Calculated properties

hexagonal bismuth telluride chloride (BiTeCl) (No. 186), +4.5% equibiaxial strain in (0001) by PBE+D3(BJ) (remark: doubtful) → static dielectric constant 29.1
orthorhombic MoW$_2$NbSe$_8$ (No. 44), under an applied pressure of 1.5 GPa by PBE+D3(BJ) → volume 19.5 Å³ per atom
indium(III) nitride (InN), under biaxial strain of -2.25% in the (11$\bar{2}$0) plane, other dimensions fixed by GFN1-xTB (tight binding) (remark: without LO-TO splitting) → highest zone-center phonon 454 cm⁻¹; vs experimental value: InN (F-43m): highest zone-centre phonon = 457 cm⁻¹ (film, Raman scattering)
rutile titania, +1% equibiaxial strain in (001) by AM05 → energy relative to the unstrained cell 1.996 meV/atom, mean in-plane stress, positive in tension 3.426 GPa
cubic Au$_7$Ta (No. 229) by EAM (force field) (remark: doubtful: the cell is unstable against strain in DFT) → bulk modulus 155 GPa
Sc3BAl2N6 (Amm2) by PET-MAD-S 1.6 (machine-learned potential) (remark: without LO-TO splitting) → highest zone-center phonon 962 cm⁻¹
orthorhombic NbTiSiGe (No. 25), -2% equibiaxial strain in (001) by r²SCAN → longest distance from Nb to its first shell of neighbours 3.165 Å, strain normal to the (001) plane 1.643 %
tetragonal Ga$_8$Ti (No. 139) by PET-OMAD-S (machine-learned potential) → lowest optical phonon at the zone centre (negative if imaginary) -40.97 cm⁻¹
zinc-blende AlP (F-43m) by GGA-PBE → hole mass (harmonic mean over directions) 0.348 m_e
rhombohedral AgLiH$_2$ (No. 166) by PBE+D3 → lowest optical phonon at the zone centre (negative if imaginary) 172.1 cm⁻¹
rhombohedral ZnCdSeTe (No. 160) by GGA-PBE → lattice constant a 4.369 Å, lattice constant c 21.36 Å, density 5.425 g/cm³, mean distance to the nearest neighbour 2.578 Å
L10 PdMn by LAK → largest spin moment on one atom 4.116 μB; vs experimental value: PdMn (CuAuI type, P4/mmm): ordered moment = 4.4 μB (for Mn, 298 K, neutron diffraction)
hexagonal AlCo$_3$ (No. 187) by GGA-PBE → density of states within about 0.2 eV of the Fermi level 0.748 states/eV per atom, mean Fermi velocity 3.101 10⁵ m/s, spin polarisation near the Fermi level -29.98 %, largest spin moment on one atom 1.661 μB
Na2LiAsO4 (P-6m2) by revPBE (remark: without LO-TO splitting) → highest zone-center phonon 780 cm⁻¹
rhombohedral Al$_2$BiLaO$_6$ (No. 155), shear strain of +3.38% between the [1$\bar{1}$00] and [0001] directions by HSE (remark: doubtful: the cells may differ in a second way, such as a distortion that only some of them made, so their differences needn't come from the stated change) → calculated band gap 4.00 eV
tetragonal AlGa$_4$P$_2$As$_3$ (No. 119) by GGA-PBEsol → density 4.547 g/cm³, mean distance to the nearest neighbour 2.402 Å, lattice constant a 3.940 Å, lattice constant c 27.88 Å, mean distance from the Ga site to its 4 nearest neighbours 2.407 Å
SiGe5N8 (Pm) by PET-OMat-S (machine-learned potential) → volume 12.3 Å³ per atom
monoclinic zirconium(IV) sulfide (ZrS$_2$) (No. 14), +0.8% equibiaxial strain in (010) by GGA-PBEsol → lattice constant a 6.081 Å, lattice constant b 6.299 Å, lattice constant c 6.344 Å, density 4.302 g/cm³, mean distance to the nearest neighbour 2.514 Å, shortest distance from S to its first shell of neighbours 2.463 Å; vs experimental value: unstrained ZrS2 (hexagonal, P-3m1): density = 3.82 g/cm³ (theoretical density)
B1 yttrium mononitride by GGA-PBE → shear modulus (Hill average) 120.8 GPa, Young's modulus (Hill average) 288.6 GPa, elastic constant C11 313.1 GPa, elastic constant C12 79.69 GPa, elastic constant C44 123.6 GPa
orthorhombic ZnNi$_4$Co$_2$Fe (No. 25) by GGA-PBEsol → magnetic moment 0.96 μB per atom
gallium(III) nitride (GaN) by LDA (remark: without LO-TO splitting) → highest zone-center phonon 698 cm⁻¹; vs experimental value: highest zone-centre phonon = 692 cm⁻¹ (300 K, inelastic x-ray scattering)
tetragonal Co$_2$NI (No. 115) by PET-MAD-S 1.6 (machine-learned potential) → elastic constant C11 123.8 GPa, elastic constant C12 112.9 GPa, elastic constant C13 54.17 GPa, elastic constant C33 140.5 GPa, elastic constant C44 -6.06 GPa
hexagonal InAg$_4$ (No. 187), +3.6% equibiaxial strain in (0001) by GGA-PBEsol → strain normal to the (0001) plane -2.940 %
monoclinic Ti$_6$HfN$_7$ (No. 12), under uniaxial strain of -2.4% in the [001] direction by r²SCAN → density of states within about 0.4 eV of the Fermi level 0.390 states/eV per atom, energy relative to the unstrained cell 7.823 meV/atom, uniaxial stress, positive in tension -10.19 GPa
CuAgB2H8 (P3m1) by PET-MAD-S 1.6 (machine-learned potential) → volume 9.4 Å³ per atom
Li2Bi2Se3S (Imm2) by PET-MAD-S 1.6 (machine-learned potential) (remark: without LO-TO splitting) → highest zone-center phonon 207 cm⁻¹
cubic NbPbO$_3$ (No. 221) by MACE-MPA-0 (machine-learned potential) → formation energy -2.07 eV per atom
tetragonal Ni$_4$CoSi$_{10}$ (No. 139), under uniaxial strain of -2% in the [100] direction by SevenNet-l3i5 (machine-learned potential) → energy relative to the unstrained cell 1.121 meV/atom, uniaxial stress, positive in tension -1.312 GPa
α-quartz silicon dioxide, +1.6% equibiaxial strain in (0001) by LDA → energy relative to the unstrained cell 1.287 meV/atom, mean in-plane stress, positive in tension 1.282 GPa
rhombohedral ZnSiSb$_2$ (No. 160) by GGA-PBE → formation energy 0.09 eV per atom
hexagonal InMg$_5$ (No. 189), under uniaxial strain of -1.5% in the [0001] direction by GGA-PBE → volume 22.8 Å³ per atom
elpasolite cesium lithium yttrium chloride (No. 225) by r²SCAN → static dielectric constant 9.4